We ran GGA-PBE on lanthanum lutetium aluminum oxide (La<sub>2</sub>LuAl<sub>3</sub>O<sub>9</sub>) (Cmmm) and found that its hole mass (harmonic mean over directions) is 0.870 m_e.

When cobalt ruthenium silicide (Co<sub>2</sub>RuSi) (Fm-3m) is calculated with MACE-MPA-0 (machine-learned potential) (remark: doubtful: the cell is unstable against strain in DFT), the elastic constant C11 is 160.6 GPa, the elastic constant C12 is 280.3 GPa and the elastic constant C44 is -60.61 GPa.

When paraelectric TaLiO<sub>3</sub> is calculated with SevenNet-l3i5 (machine-learned potential), the formation energy is -2.70 eV/atom. In experiments on TaLiO3 (rhombohedral, R3c), the formation enthalpy is -1416 kJ/mol (powder, 298 K, oxide melt solution calorimetry with thermochemical cycle).

When yttrium lead niobium oxide (YPb<sub>2</sub>NbO<sub>6</sub>) (Amm2) (same cell size and shape as LaPb<sub>2</sub>NbO<sub>6</sub>) is calculated with GGA-PBEsol, the calculated band gap is 2.86 eV.

We ran LDA on In<sub>2</sub>B<sub>5</sub>AlN<sub>8</sub> (P3m1) and found that its density of states within about 0.4 eV of the Fermi level is 0.063 states/eV per atom.

When intermetallic Pt<sub>2</sub>Cu<sub>3</sub>Al<sub>5</sub> (P4/mmm) is calculated with PET-OMat-S (machine-learned potential), the formation energy is -0.49 eV/atom.

We ran r²SCAN on SnCSi2Te8 (P3m1) (remark: doubtful: it includes the strain energy of another functional's geometry) and found that its formation energy is 0.64 eV/atom.

We ran GGA-PBE on indium gallium arsenide (In<sub>2</sub>GaAs<sub>3</sub>) (P6<sub>3</sub>mc) (-1% equibiaxial strain in (0001)) and found that its volume is 27.3 Å³/atom.

When GaIn<sub>2</sub>NAs<sub>2</sub> (Cm) is calculated with PET-OMat-S (machine-learned potential), the lowest optical phonon at the zone centre (negative if imaginary) is 60.19 cm⁻¹.

We ran GGA-PBE on barium cobalt tin sulfide (BaCoSnS<sub>4</sub>) (I-4) and found that its magnetic moment is 0.43 μB/atom.

We ran GGA-PBEsol on Sr3HfTi2O9 (P-3m1) (+1.5% biaxial strain in the (0001) plane) and found that its lattice constant a is 5.683 Å, its lattice constant c is 6.799 Å, its density is 5.947 g/cm³, its mean distance to the nearest neighbour is 2.128 Å, its shortest distance from Ti to its first shell of neighbours is 1.952 Å and its longest distance from Ti to its first shell of neighbours is 1.977 Å.

When Mn2STe (P3m1) (on the lattice of Cd2STe) is calculated with r²SCAN, the largest spin moment on one atom is 4.561 μB.

When praseodymium chromium iridium carbide (Pr<sub>2</sub>CrIr<sub>5</sub>C<sub>2</sub>) (P4/mbm) is calculated with GGA-PBE, the lattice constant a is 9.581 Å and the lattice constant c is 3.336 Å.

When ordered FeSn<sub>0.5</sub>Si<sub>0.5</sub> (P-6m2) is calculated with PET-OMat-S (machine-learned potential), the volume is 15.4 Å³/atom.

When lithium sodium oxide (LiNaO) (P4/nmm) is calculated with GW (G₀W₀@LDA), the calculated smallest direct gap is 5.964 eV.

When ordered SrHf<sub>0.5</sub>Ti<sub>0.5</sub>O<sub>3</sub> (P4/m) (+1.5% equibiaxial strain in (001)) is calculated with GGA-PBE, the strain normal to the (001) plane is -0.872 %.

We ran GFN1-xTB (tight binding) on ordered WS<sub>0.75</sub>Se<sub>1.25</sub> (P3m1) (P3m1 configuration, 25% heteroatomic pairs) and found that its energy relative to the P3m1 order with 30% unlike pairs is -2.083 meV/atom.

When Mo (Im-3m) is calculated with GGA-PBE, the density of states within about 0.2 eV of the Fermi level is 0.618 states/eV per atom, the mean Fermi velocity is 7.959 10⁵ m/s, the shear modulus (Hill average) is 118.2 GPa, the Young's modulus (Hill average) is 308.0 GPa, the elastic constant C11 is 466.7 GPa and the elastic constant C12 is 157.6 GPa. As measured, it has a shear modulus of 123 GPa (treated as isotropic solid), a Young's modulus of 324 GPa (wire), a C11 of 463.7 GPa (bcc, 298 K) and a C12 of 163 GPa (body-centered cubic, quoted earlier experiment).

When beta-Fe2PO5 (I41/amd) (-1% uniaxial strain along [110]) is calculated with GGA-PBEsol, the volume is 11.1 Å³/atom. When unstrained Fe2PO5 (I41/amd) is measured, the volume is 11.13 Å³/atom (17 K, diffraction).

When C54 TiSi<sub>2</sub> is calculated with r²SCAN, the lattice constant a is 4.784 Å, the lattice constant b is 8.238 Å, the lattice constant c is 8.518 Å, the density is 4.117 g/cm³, the mean distance to the nearest neighbour is 2.528 Å and the shortest distance from Si to its first shell of neighbours is 2.519 Å. In the lab, it shows a = 4.8, b = 8.27, c = 8.55 Å (quoted from Rosenkranz and Frommeyer, on the paper's own axes) and a density of 4.043 g/cm³.

When intermetallic MoAg (Cmmm) (-2% [001] uniaxial strain) is calculated with rSCAN, the density of states within about 0.2 eV of the Fermi level is 0.721 states/eV per atom and the mean Fermi velocity is 5.767 10⁵ m/s.

When rhombohedral BaTiO3 (R3m) (-1.5% uniaxial strain along [0001]) is calculated with GGA-PBEsol, the hole mass (harmonic mean over directions) is 1.204 m_e, the energy relative to the unstrained cell is 2.586 meV/atom and the uniaxial stress, positive in tension is -3.921 GPa.

When B1 PbSe (+1% equibiaxial strain in (001)) is calculated with PBE+rVV10L, the volume is 30.0 Å³/atom. Experimentally, unstrained PbSe (Fm-3m) has a volume of 28.71 Å³/atom (diffraction).

When Y2PTe2S (P-3m1) is calculated with r²SCAN, the lattice constant a is 3.949 Å, the lattice constant c is 10.97 Å, the density is 5.559 g/cm³, the mean distance to the nearest neighbour is 2.816 Å, the shortest distance from P to its first shell of neighbours is 2.908 Å and the longest distance from P to its first shell of neighbours is 2.908 Å.